{"compound": "InGaAl3N5", "space_group": "R3m", "system": "+1.5% biaxial strain in the (0001) plane", "method": "r²SCAN", "cell parameter a [angstrom]": 3.237, "c-axis lattice parameter [angstrom]": 39.23, "crystal density [g cm⁻³]": 4.694, "⟨dNN⟩ [angstrom]": 1.920, "minimum first-shell coordination distance d_min of Ga [angstrom]": 1.959, "maximum distance from Ga to its first-shell neighbors [angstrom]": 1.981}
{"compound": "trigonal GaAlAs2", "space_group": "P3m1, no. 156", "system": "biaxially strained by +1.5% in the (0001) plane", "method": "r²SCAN", "cell parameter a [angstrom]": 4.060, "c-axis lattice parameter [angstrom]": 6.553, "crystal density [g cm⁻³]": 4.378, "⟨dNN⟩ [angstrom]": 2.470, "minimum first-shell coordination distance d_min of Ga [angstrom]": 2.468, "maximum distance from Ga to its first-shell neighbors [angstrom]": 2.483}
{"compound": "tetragonal CaPd2P2", "space_group": "P4/mmm, no. 123", "method": "r²SCAN", "cell parameter a [angstrom]": 4.104, "c-axis lattice parameter [angstrom]": 5.006, "crystal density [g cm⁻³]": 6.199, "⟨dNN⟩ [angstrom]": 2.494}
{"compound": "orthorhombic Bi2GeO5", "space_group": "Cmc21, no. 36", "system": "biaxially strained by +1.5% in the (100) plane", "experimental value": "Bi2GeO5 (Cmc21): a = 15.667, b = 5.493, c = 5.376 Å (diffraction, on the paper's own axes)", "method": "r²SCAN", "cell parameter a [angstrom]": 15.56, "lattice parameter b [angstrom]": 5.602, "c-axis lattice parameter [angstrom]": 5.482, "crystal density [g cm⁻³]": 7.931, "⟨dNN⟩ [angstrom]": 1.952, "minimum first-shell coordination distance d_min of Ge [angstrom]": 1.731}
{"compound": "tetragonal ScTiO", "space_group": "P4/nmm, no. 129", "method": "r²SCAN", "cell parameter a [angstrom]": 3.158, "c-axis lattice parameter [angstrom]": 7.972, "crystal density [g cm⁻³]": 4.545, "⟨dNN⟩ [angstrom]": 2.201}
{"compound": "rhombohedral In4Al4PAs7", "space_group": "R3m, no. 160", "method": "r²SCAN", "cell parameter a [angstrom]": 4.146, "c-axis lattice parameter [angstrom]": 81.38, "crystal density [g cm⁻³]": 4.616, "⟨dNN⟩ [angstrom]": 2.492}
{"compound": "orthorhombic Rb3Li2I5", "space_group": "Immm, no. 71", "method": "r²SCAN", "cell parameter a [angstrom]": 4.558, "lattice parameter b [angstrom]": 6.248, "c-axis lattice parameter [angstrom]": 27.28, "crystal density [g cm⁻³]": 3.868, "⟨dNN⟩ [angstrom]": 3.199}
{"compound": "Zr2TaC2N", "space_group": "I4/mmm", "method": "r²SCAN", "cell parameter a [angstrom]": 3.257, "c-axis lattice parameter [angstrom]": 13.71, "crystal density [g cm⁻³]": 9.162, "⟨dNN⟩ [angstrom]": 2.233}
{"compound": "orthorhombic BaAgAuS2", "space_group": "Cmme, no. 67", "method": "HSE", "cell parameter a [angstrom]": 6.075, "lattice parameter b [angstrom]": 13.98, "c-axis lattice parameter [angstrom]": 5.531, "crystal density [g cm⁻³]": 7.157, "⟨dNN⟩ [angstrom]": 2.591}
{"compound": "orthorhombic Ga2B3P5", "space_group": "Imm2, no. 44", "method": "r²SCAN", "cell parameter a [angstrom]": 3.436, "lattice parameter b [angstrom]": 17.56, "c-axis lattice parameter [angstrom]": 4.876, "crystal density [g cm⁻³]": 3.688, "⟨dNN⟩ [angstrom]": 2.040}
{"compound": "H5NBr2", "space_group": "Imm2", "system": "at 2 GPa", "method": "HSE06+D3", "cell parameter a [angstrom]": 5.644, "lattice parameter b [angstrom]": 5.801, "c-axis lattice parameter [angstrom]": 7.010, "crystal density [g cm⁻³]": 2.588, "⟨dNN⟩ [angstrom]": 1.269, "minimum first-shell coordination distance d_min of Br [angstrom]": 1.485}
{"compound": "orthorhombic In2GaBAs4", "space_group": "Pmm2, no. 25", "method": "r²SCAN", "cell parameter a [angstrom]": 3.965, "lattice parameter b [angstrom]": 7.949, "c-axis lattice parameter [angstrom]": 5.813, "crystal density [g cm⁻³]": 5.527, "⟨dNN⟩ [angstrom]": 2.333}
{"compound": "tetragonal Ir3ZnGa2", "space_group": "P4/mmm, no. 123", "method": "r²SCAN", "cell parameter a [angstrom]": 3.015, "c-axis lattice parameter [angstrom]": 9.036, "crystal density [g cm⁻³]": 15.80, "⟨dNN⟩ [angstrom]": 2.590}
{"compound": "monoclinic HfO2", "space_group": "P21/c", "system": "+2% biaxial strain in the (010) plane", "experimental value": "HfO2 (P21/c): a = 5.116, b = 5.172, c = 5.295 Å (on the paper's own axes); unstrained HfO2 (monoclinic, baddeleyite type, P21/c): density = 10.108 g/cm³ (298 K, X-ray density)", "method": "r²SCAN", "cell parameter a [angstrom]": 5.195, "lattice parameter b [angstrom]": 5.070, "c-axis lattice parameter [angstrom]": 5.375, "crystal density [g cm⁻³]": 10.01, "⟨dNN⟩ [angstrom]": 2.064, "minimum first-shell coordination distance d_min of Hf [angstrom]": 2.029}
{"compound": "triclinic CuPbAsO4", "space_group": "P-1, no. 2", "system": "biaxially strained by -1.5% in the (001) plane", "method": "r²SCAN", "cell parameter a [angstrom]": 4.793, "lattice parameter b [angstrom]": 5.758, "c-axis lattice parameter [angstrom]": 8.089, "crystal density [g cm⁻³]": 6.444, "⟨dNN⟩ [angstrom]": 1.811, "minimum first-shell coordination distance d_min of As [angstrom]": 1.678}
{"compound": "tetragonal FrCsAt2", "space_group": "P4/mmm, no. 123", "system": "biaxially strained by -1.6% in the (001) plane", "method": "r²SCAN", "cell parameter a [angstrom]": 6.624, "c-axis lattice parameter [angstrom]": 4.805, "crystal density [g cm⁻³]": 6.112, "⟨dNN⟩ [angstrom]": 4.091, "minimum first-shell coordination distance d_min of At [angstrom]": 4.091, "maximum distance from At to its first-shell neighbors [angstrom]": 4.091}
{"compound": "A15 Mo3Ir", "system": "uniaxial [111] strain of +1%", "experimental value": "unstrained Mo3Ir (Cr3Si type (A15), Pm-3n): a = 4.973 Å", "method": "r²SCAN", "cell parameter a [angstrom]": 4.972, "crystal density [g cm⁻³]": 12.97, "⟨dNN⟩ [angstrom]": 2.557, "minimum first-shell coordination distance d_min of Ir [angstrom]": 2.772, "maximum distance from Ir to its first-shell neighbors [angstrom]": 2.787, "mean transverse strain ε_trans [%]": -0.349}
{"compound": "hexagonal Ni3InSn2", "space_group": "P6/mmm, no. 191", "system": "biaxially strained by -1.5% in the (0001) plane", "method": "r²SCAN", "cell parameter a [angstrom]": 5.197, "c-axis lattice parameter [angstrom]": 4.266, "crystal density [g cm⁻³]": 8.791, "⟨dNN⟩ [angstrom]": 2.602, "minimum first-shell coordination distance d_min of Sn [angstrom]": 2.608, "maximum distance from Sn to its first-shell neighbors [angstrom]": 2.608}
{"compound": "monoclinic KTlTeSe4", "space_group": "Cm, no. 8", "system": "biaxially strained by +2.4% in the (001) plane", "method": "r²SCAN", "cell parameter a [angstrom]": 10.93, "lattice parameter b [angstrom]": 8.731, "c-axis lattice parameter [angstrom]": 5.128, "crystal density [g cm⁻³]": 5.185, "⟨dNN⟩ [angstrom]": 2.734, "minimum first-shell coordination distance d_min of Tl [angstrom]": 3.310}
{"compound": "monoclinic Mg3ZnO4", "space_group": "C2/m, no. 12", "system": "P = 3 GPa", "method": "r²SCAN", "cell parameter a [angstrom]": 9.829, "lattice parameter b [angstrom]": 2.967, "c-axis lattice parameter [angstrom]": 5.135, "crystal density [g cm⁻³]": 4.557, "⟨dNN⟩ [angstrom]": 2.087, "minimum first-shell coordination distance d_min of Mg [angstrom]": 2.079}
{"compound": "rhombohedral InGa4P5", "space_group": "R3m, no. 160", "method": "r²SCAN", "cell parameter a [angstrom]": 3.916, "c-axis lattice parameter [angstrom]": 48.15, "crystal density [g cm⁻³]": 4.274, "⟨dNN⟩ [angstrom]": 2.373}
{"compound": "rhombohedral AgTaCl6", "space_group": "R-3, no. 148", "system": "P = 1.5 GPa", "method": "HSE", "cell parameter a [angstrom]": 6.268, "c-axis lattice parameter [angstrom]": 17.30, "crystal density [g cm⁻³]": 4.245, "⟨dNN⟩ [angstrom]": 2.397, "minimum first-shell coordination distance d_min of Cl [angstrom]": 2.348, "maximum distance from Cl to its first-shell neighbors [angstrom]": 2.348}
{"compound": "Li2Al2Se3Te", "space_group": "C2", "method": "r²SCAN", "cell parameter a [angstrom]": 12.42, "lattice parameter b [angstrom]": 5.949, "c-axis lattice parameter [angstrom]": 6.067, "crystal density [g cm⁻³]": 3.616, "⟨dNN⟩ [angstrom]": 2.466, "lattice parameter β (conventional cell) [deg]": 117.7}
{"compound": "orthorhombic BaZnO2 (barium zinc oxide)", "space_group": "Cmcm, no. 63", "method": "HSE", "cell parameter a [angstrom]": 3.474, "lattice parameter b [angstrom]": 11.97, "c-axis lattice parameter [angstrom]": 5.966, "crystal density [g cm⁻³]": 6.281, "⟨dNN⟩ [angstrom]": 2.175}
{"compound": "trigonal Ga4Al2PSb5", "space_group": "P3m1, no. 156", "method": "r²SCAN", "cell parameter a [angstrom]": 4.250, "c-axis lattice parameter [angstrom]": 21.06, "crystal density [g cm⁻³]": 4.903, "⟨dNN⟩ [angstrom]": 2.580}
{"compound": "trigonal AlGa3P4", "space_group": "P3m1, no. 156", "method": "HSE", "cell parameter a [angstrom]": 3.857, "c-axis lattice parameter [angstrom]": 12.70, "crystal density [g cm⁻³]": 3.656, "⟨dNN⟩ [angstrom]": 2.365, "minimum first-shell coordination distance d_min of Ga [angstrom]": 2.365, "maximum distance from Ga to its first-shell neighbors [angstrom]": 2.376}
{"compound": "hexagonal CuS (copper(II) sulphide)", "space_group": "P63mc, no. 186", "system": "biaxially strained by -1.2% in the (0001) plane", "experimental value": "unstrained CuS (hexagonal, P63/mmc): density = 4.6 g/cm³ (298 K)", "method": "r²SCAN", "cell parameter a [angstrom]": 3.592, "c-axis lattice parameter [angstrom]": 24.41, "crystal density [g cm⁻³]": 4.658, "⟨dNN⟩ [angstrom]": 2.228, "minimum first-shell coordination distance d_min of S [angstrom]": 2.224, "maximum distance from S to its first-shell neighbors [angstrom]": 2.237}
{"compound": "tetragonal GeSi2", "space_group": "I-4m2, no. 119", "method": "r²SCAN", "cell parameter a [angstrom]": 3.896, "c-axis lattice parameter [angstrom]": 16.51, "crystal density [g cm⁻³]": 3.414, "⟨dNN⟩ [angstrom]": 2.379, "minimum first-shell coordination distance d_min of Ge [angstrom]": 2.393, "maximum distance from Ge to its first-shell neighbors [angstrom]": 2.397}
{"compound": "SnPbGe2Si8", "space_group": "P1", "system": "+2.4% biaxial strain in the (010) plane", "method": "r²SCAN", "cell parameter a [angstrom]": 7.111, "lattice parameter b [angstrom]": 6.936, "c-axis lattice parameter [angstrom]": 7.140, "crystal density [g cm⁻³]": 4.056, "⟨dNN⟩ [angstrom]": 2.427, "minimum first-shell coordination distance d_min of Ge [angstrom]": 2.425}
{"compound": "rhombohedral BaNi3", "space_group": "R-3m, no. 166", "system": "uniaxial [0001] strain of +1%", "method": "r²SCAN", "cell parameter a [angstrom]": 4.080, "c-axis lattice parameter [angstrom]": 16.11, "crystal density [g cm⁻³]": 6.723, "⟨dNN⟩ [angstrom]": 2.499, "minimum first-shell coordination distance d_min of Ba [angstrom]": 2.900, "maximum distance from Ba to its first-shell neighbors [angstrom]": 2.900}
{"compound": "rhombohedral CdS (cadmium monosulfide)", "space_group": "R3m, no. 160", "experimental value": "CdS (wurtzite, P63mc): density = 4.84 g/cm³", "method": "r²SCAN", "cell parameter a [angstrom]": 4.162, "c-axis lattice parameter [angstrom]": 50.77, "crystal density [g cm⁻³]": 4.723, "⟨dNN⟩ [angstrom]": 2.544}
{"compound": "monoclinic MgSn2HgTe4", "space_group": "P2/m, no. 10", "method": "GGA-PBEsol", "cell parameter a [angstrom]": 7.498, "lattice parameter b [angstrom]": 4.318, "c-axis lattice parameter [angstrom]": 7.592, "crystal density [g cm⁻³]": 7.018, "⟨dNN⟩ [angstrom]": 3.019, "lattice parameter β (conventional cell) [deg]": 110.6}